Simulation summary

According to r²SCAN+U, rubidium lithium cobalt fluoride (Rb₂LiCoF₆) in No. 166 has a calculated lowest direct bandgap of 2.21 eV.
At the DFT (r2SCAN) level, rubidium barium chromium selenide (Rb₂BaCrSe₄) in No. 42 shows a V/N of 33.5 Å3/atom.
According to diffusion Monte Carlo on cohesion (with LDA's fixed nodes, against r²SCAN), barium magnesium phosphide (BaMg₂P₂) in No. 164 has a DMC correction to E_coh of -0.10 eV atom⁻¹.
According to DFT (r2SCAN), ZrFeSiH in No. 123 has a V/N of 12.3 Å3/atom.
According to r²SCAN+rVV10, rubidium potassium gold phosphide (Rb₂KAu₃P₂) in No. 166 has a calculated band gap of 1.43 eV.
According to r²SCAN+D4, NH4PCl4 in P-1 has a crystal density of 1.65 g/cm^3 and an E_hull (compound itself excluded from the hull) of 25 meV per atom.
According to DFT (r2SCAN), intermetallic ZrHg in No. 123 has an enthalpy of formation of -0.24 eV atom⁻¹.
According to DFT (r2SCAN), Lu12Ni5Zn2 in Imm2 has an enthalpy of formation of -0.29 eV atom⁻¹.
At the r²SCAN+U+rVV10 level, TlCrCl3 in C2/c shows a current spin polarization along the optimal direction of 0.0 %, a maximum altermagnetic spin splitting of 0.00 eV, an average altermagnetic spin splitting of 0.000 eV and an energy gain of the most stable altermagnetic configuration over the lowest non-altermagnetic one of -0.2 meV per magnetic atom.
At the DFT (r2SCAN) level, lithium calcium beryllium nitride (Li₂CaBeN₂) in No. 166 shows a crystal density of 2.23 g/cm^3, an E_hull (compound itself excluded from the hull) of 45 meV per atom and an E_coh of 3.95 eV atom⁻¹.
According to DFT (PBE), hexagonal Laves phase TaV₂ has a shear modulus of 57 GPa and an elastic modulus of 155 GPa. As measured, TaV2 (Fd-3m) has a shear modulus of 47.8 GPa (10 K, resonant ultrasound spectroscopy). As measured, TaV2 (alloy, Im-3m) has a Young's modulus of 143.8 GPa (295 K, resonant ultrasound spectroscopy).
According to hybrid DFT (HSE06), HfCuSbO in No. 129 has a magnetic moment of 0.00 μ_B/atom.